Simulation summary

| crystal | symmetry | system | method | remark | computed band gap [eV] | expt. |
|---|---|---|---|---|---|---|
| Li2PbSnCl6 | R3 | - | HISS | - | 4.84 | - |
| InCdAsS | R3m | uniaxial [0001] strain of +0.75% | B3PW91 | - | 1.03 | - |
| Ga2BP3 | P3m1 | +1.2% uniaxial strain along [0001] | HSE06 | - | 1.58 | - |
| Au2GeTe3 | Cmc21 | - | rVV10 | doubtful: the cells may differ in a second way, such as a distortion that only some of them made, so their differences needn't come from the stated change | 0.00 | - |
| Cu2ZnSiSSe3 | Cm | - | WC | - | 0.54 | - |
| AlZn2AgTe4 | I-42m | - | HISS | - | 2.42 | - |
| Ga2Al2TeS3Se2 | P1 | - | HISS | - | 3.38 | - |
| NbW2Pt3 | P4/mmm | - | rev-vdW-DF2 | - | 0.00 | - |
| In3Hg3As2PSe3 | Cm | +1.5% (010) biaxial strain | HSE06 | - | 0.21 | - |
| Al2Ga4P3As3 | P-4m2 | +4.5% axial strain along [100] at fixed cross-section | DD-RSH-CAM | - | 1.73 | - |
| AuAg3Se2 | R32 | - | HSE06 | - | 0.61 | AuAg3Se2 (I4132): band gap 0.9 eV (powder, diffuse reflectance) |
| orthorhombic NbKO3 | - | - | GW (G₀W₀@r²SCAN) | - | 3.50 | - |